Mg2SiO4 (magnesium orthosilicate) (#227) (+0.8% strain applied along the [001] axis) was studied in WC (remark: doubtful), where its harmonic mean of the directional hole effective masses equals 5.234 m_e.
Within GGA-PBEsol, CaMg3S4 (#221) is found to have a harmonic mean of the directional hole effective masses of 0.453 m_e, a highest Γ-point phonon frequency of the simulation cell of 359.0 cm-1 and a mixing enthalpy with respect to Fm-3m CaS and Fm-3m MgS of 59.58 meV per atom.
Within GGA-PBE, ordered In0.5Ga0.5P (#156) (with the lattice vectors of InAlP2) is found to have a harmonic mean of the directional hole effective masses of 0.165 m_e.
rock salt strontium sulfide (under uniaxial strain of +2.4% in the [111] direction, other dimensions fixed) was studied in optB88-vdW, where its harmonic mean of the directional hole effective masses equals 0.544 m_e, its strain energy equals 4.365 meV per atom and its tension-positive uniaxial stress equals 2.091 GPa.
Sc2GaN3 (#164) was studied in r²SCAN, where its harmonic mean of the directional hole effective masses equals 0.684 m_e.
TiSiC2 (#115) was studied in AM05, where its harmonic mean of the directional hole effective masses equals 1.187 m_e.
rock salt lithium chloride was studied in GGA-PBE, where its harmonic mean of the directional hole effective masses equals 1.186 m_e, its shear modulus (VRH average) equals 20.57 GPa, its aggregate Young's modulus Y (VRH) equals 50.82 GPa, its elastic stiffness constant C11 equals 52.45 GPa and its elastic stiffness constant C12 equals 21.82 GPa. Experiment gives LiCl (Fm-3m) a shear modulus of 19.3 GPa, a Young's modulus of 47.97 GPa (NaCl structure, polycrystal, 298 K, Voigt-Reuss-Hill average of single-crystal constants, from single-crystal elastic constants), a C11 of 49.27 GPa (single crystal, 300 K) and a C12 of 23.1 GPa (single crystal, 295 K).
Within GGA-PBEsol, GaAl2BN4 (I-42m) is found to have a harmonic mean of the directional hole effective masses of 0.600 m_e, a shear modulus (VRH average) of 146.6 GPa, an aggregate Young's modulus Y (VRH) of 362.8 GPa, an elastic stiffness constant C11 of 355.5 GPa and an elastic stiffness constant C12 of 166.8 GPa.
Within GGA-PBEsol, In2AlP2As (#119) is found to have a harmonic mean of the directional hole effective masses of 0.156 m_e, a shear modulus (VRH average) of 33.28 GPa, an aggregate Young's modulus Y (VRH) of 86.05 GPa, an elastic stiffness constant C11 of 122.5 GPa and an elastic stiffness constant C12 of 32.71 GPa.
Within LDA, LaOF (R-3m) (on the lattice of YOF) is found to have a harmonic mean of the directional hole effective masses of 2.010 m_e.
B2NP (#156) was studied in r²SCAN, where its harmonic mean of the directional hole effective masses equals 0.301 m_e.
Within GGA-PBEsol, HgZn2S3 (P3m1) is found to have a harmonic mean of the directional hole effective masses of 0.278 m_e, a shear modulus (VRH average) of 25.70 GPa, an aggregate Young's modulus Y (VRH) of 68.72 GPa, an elastic stiffness constant C11 of 105.7 GPa and an elastic stiffness constant C12 of 48.96 GPa.